Simulation summary

Experimentally, AuCaBi (F-43m) has a volume of 26.80 Å³/atom (diffraction). When AuCaBi in #216 is calculated with r²SCAN, the mean atomic volume is 27.5 Å³ per atom.
We ran revTPSS on InGa2Sb3 in I-4m2 (at 2 GPa) and found that its mean atomic volume is 29.6 Å³ per atom.
We ran MS0 on YWN3 in #11 and found that its mean atomic volume is 15.7 Å³ per atom.
In experiments on CuTe (Pmmn), the volume is 21.37 Å³/atom (diffraction). When CuTe in #160 is calculated with r²SCAN, the mean atomic volume is 21.5 Å³ per atom.
We ran LDA on Ni3AgN in #221 ((001) biaxial strain, ε = -3%) and found that its mean atomic volume is 10.1 Å³ per atom.
In the lab, unstrained PtAl2 (Fm-3m) shows a volume of 17.20 Å³/atom (diffraction). When fluorite-type PtAl2 in #225 (under uniaxial strain of -1.2% in the [111] direction) is calculated with SevenNet-l3i5 (machine-learned potential), the mean atomic volume is 17.5 Å³ per atom.
When ordered AlTe0.5Se0.25S0.25 in #160 is calculated with r2SCAN+D3(BJ), the mean atomic volume is 27.0 Å³ per atom.
When TaVSi2P2 in #99 is calculated with HISS, the mean atomic volume is 13.8 Å³ per atom.